{"compound": "RbGaH2", "space_group": "Cmcm", "method": "HSE06 hybrid DFT", "formation energy from the elements [eV/atom]": -0.2}
{"compound": "Er4Rh7Sn6", "space_group": "Im-3m", "method": "DFT (PBE)", "modulus of elasticity in shear [GPa]": 66.5, "elastic modulus [GPa]": 169}
{"compound": "RbRu2O4F3", "space_group": "Cm", "method": "r2SCAN+rVV10", "formation energy from the elements [eV/atom]": -1.7}
{"compound": "V3Re3RuSi", "space_group": "R3m", "method": "r2SCAN meta-GGA", "formation energy from the elements [eV/atom]": -0.5}
{"compound": "LaY3O6", "space_group": "R3", "method": "DFT (PBE)", "volume per atom [A^3/atom]": 15}
{"compound": "K2Ni4P3", "space_group": "Amm2", "method": "r2SCAN+rVV10", "total magnetic moment per atom [Bohr magnetons per atom]": 0.0}
{"compound": "CsTaS5", "space_group": "P21", "method": "r2SCAN+rVV10", "total magnetic moment per atom [Bohr magnetons per atom]": 0.0}
{"compound": "Mn2V3O8", "space_group": "R-3", "method": "r2SCAN+U", "ρ [g/cm³]": 4.36}
{"compound": "YOI", "space_group": "P4/nmm", "method": "HSE06 hybrid DFT", "calculated direct band gap [eV]": 4.81}
{"compound": "W2CoNiSi2", "space_group": "Ama2", "method": "r2SCAN meta-GGA", "formation energy from the elements [eV/atom]": -0.4}
{"compound": "SnO2", "space_group": "Cmmm", "method": "HSE06 hybrid DFT", "volume per atom [A^3/atom]": 12, "measured": "SnO2 (P42/mnm): volume 11.92 Å³/atom (diffraction)"}
{"compound": "LuCl2F", "space_group": "Immm", "method": "optB86b-vdW", "calculated band gap Eg of an isolated single layer [eV]": 4.83}
{"compound": "Ga3MoO6", "space_group": "R-3", "system": "transition: Néel", "method": "r2SCAN+U fit to orders", "mean-field Néel temperature T_N from energy mapping [K]": 1862, "Weiss constant from a fit to ordered spin states [K]": -1923, "magnon band width W_mag (fit to spin configurations) [meV]": 318, "spin-wave velocity vsw from exchange constants fitted to different magnetic orders [km s⁻¹]": 99.9}
{"compound": "BaCo3O6", "space_group": "P63/m", "method": "r2SCAN meta-GGA", "remark": "the magnetic order is undecided", "total magnetic moment per atom [Bohr magnetons per atom]": 0.0}
{"compound": "CrF2", "space_group": "P-1", "method": "r2SCAN meta-GGA", "total magnetic moment per atom [Bohr magnetons per atom]": 0.0}
{"compound": "K4NaAl5Te10", "space_group": "P1", "method": "HSEsol", "volume per atom [A^3/atom]": 35}